First-principles data

We ran HISS on trigonal zinc scandium arsenide Zn2ScAs2 (P-3m1) and found that its DOS near EF (about ±0.4 eV) is 0.329 states/eV per atom.
When Sb at the Se position in orthorhombic Cd2MgSSe2 (Imm2) (1-in-10 replacement) is calculated with LDA, the net spin magnetic moment per cell is 0.983 μ_B and the maximum site-projected spin moment is 0.523 μ_B.
When a neutral Ag vacancy defect (next to 9 Ag and 3 Cu) in trigonal Ag8Cu intermetallic (P-31m) (27 atoms/cell) is calculated with r²SCAN, the mean radial displacement of the defect's first coordination shell (positive outward) is -0.035 Å and the largest displacement of a host atom is 0.088 Å.
We ran r2SCAN+D4 on monoclinic AuRbS2Se(010) surface (C2/c) (slab thickness = 12.4 Å) and found that its computed band-gap energy is 2.05 eV.
When Cd at the In position in tetragonal cesium indium chloride Cs2InCl5 (I4mm) (1-in-4 replacement) is calculated with HSE06, the computed largest eigenvalue gap in the neighborhood of the Fermi level is 3.991 eV, the computed occupied-unoccupied gap is 0.694 eV, the net spin magnetic moment per cell is 1 μ_B and the maximum site-projected spin moment is 0.186 μ_B.
When Mo at the W position in cubic tungsten manganese silicide WMn2Si (Fm-3m) (1-in-8 replacement) is calculated with r²SCAN, the cell parameter a is 5.748 Å, the mean distance between the dopant and its 8 nearest neighbours is 2.489 Å and the change in cell volume per atom is -0.049 %.
We ran HSE06 on monoclinic AsNaS2(100) surface (C2/c) (slab thickness = 13.2 Å) and found that its computed band-gap energy is 2.26 eV. Experimentally, bulk AsNaS2 (P21/c) has a band gap of 2.23 eV.
We ran LDA on Ti6Al2N (P-3m1) and found that its DOS near EF (about ±0.4 eV) is 1.020 states/eV per atom.